Simulation summary

Ba3Nb2VO9 in P-3m1; DFT (r2SCAN); largest atomic magnetic moment: 1.86 Bohr magnetons; saturation magnetisation μ_0M_s: 0.00 T; energy gain of the FM state over the most stable alternative spin configuration: -96 meV per magnetic atom
spinel CdCr2Se4 in Fd-3m; DFT (r2SCAN); largest atomic magnetic moment: 2.96 Bohr magnetons; saturation magnetisation μ_0M_s: 0.44 T; energy gain of the FM state over the most stable alternative spin configuration: 17 meV per magnetic atom [experimental value: saturation magnetisation = 0.448 T (spinel, 4.2 K)]
Fe$_4$NiSb$_4$ in #87; DFT (r2SCAN); largest atomic magnetic moment: 2.78 Bohr magnetons; saturation magnetisation μ_0M_s: 0.75 T; absolute spin polarisation at the Fermi level: 1 %; energy gain of the FM state over the most stable alternative spin configuration: 22 meV per magnetic atom
Cu$_6$PtO$_8$ in #71; r2SCAN+U; largest atomic magnetic moment: 0.65 Bohr magnetons; saturation magnetisation μ_0M_s: 0.00 T; absolute spin polarisation at the Fermi level: 100 %
NdCrB$_4$ in #55; DFT (r2SCAN) (remark: 4f moments left out); largest atomic magnetic moment: 1.85 Bohr magnetons; saturation magnetisation μ_0M_s: 0.00 T; absolute spin polarisation at the Fermi level: 0.00 %; energy gain of the FM state over the most stable alternative spin configuration: -263.4 meV per magnetic atom
RbBa$_{16}$V$_7$I$_{48}$ in #2; r2SCAN+U+rVV10 (remark: the magnetic order is undecided); largest atomic magnetic moment: 2.66 Bohr magnetons; saturation magnetisation μ_0M_s: 0.08 T; absolute spin polarisation at the Fermi level: 100 %; energy gain of the FM state over the most stable alternative spin configuration: 1 meV per magnetic atom
CoAg$_6$Al$_2$ in #139; DFT (r2SCAN) (remark: the magnetic order is undecided); largest atomic magnetic moment: 0.84 Bohr magnetons; saturation magnetisation μ_0M_s: 0.06 T; absolute spin polarisation at the Fermi level: 4 %; energy gain of the FM state over the most stable alternative spin configuration: -1 meV per magnetic atom
Mn2O3 in P-31c; r2SCAN+U; largest atomic magnetic moment: 4.04 Bohr magnetons; saturation magnetisation μ_0M_s: 0.00 T; energy gain of the FM state over the most stable alternative spin configuration: -23.4 meV per magnetic atom [experimental value: Mn2O3 (Pbca): ordered moment = 3.1 μB (for Mn, 2 K, neutron powder diffraction)]